Formula  Space group  System  Functional  Cell length a [Å]  Density [g/cm³]  avg. NN distance rNN [Å]  Smallest first-neighbour distance of rubidium [Å]  Maximum first-shell Rb–neighbour separation r_max [Å]  (V − V0)/V0 [%]  experiment
vacancy-ordered double perovskite Rb2SnCl6  Fm-3m  at 1.5 GPa  r2SCAN  9.897  3.442  2.672  3.499  3.499  -7.444  Rb2SnCl6 (Fm-3m) at ambient pressure: a = 10.14 Å (powder X-ray diffraction)